triclinic FeVO4 (P-1): theory against experiment

Volume. Calculations give 12.84 Å³/atom with r2SCAN+U+rVV10, 12.96 Å³/atom with HSE and 13 Å³/atom with r2SCAN+U. Experiment gives 12.85 Å³/atom (diffraction).

Band gap. Calculations give 3.58 eV with HSE, 2.59 eV with r2SCAN+U and 2.59 eV with r2SCAN+U+rVV10. Experiment gives 2.1 eV (optical gap).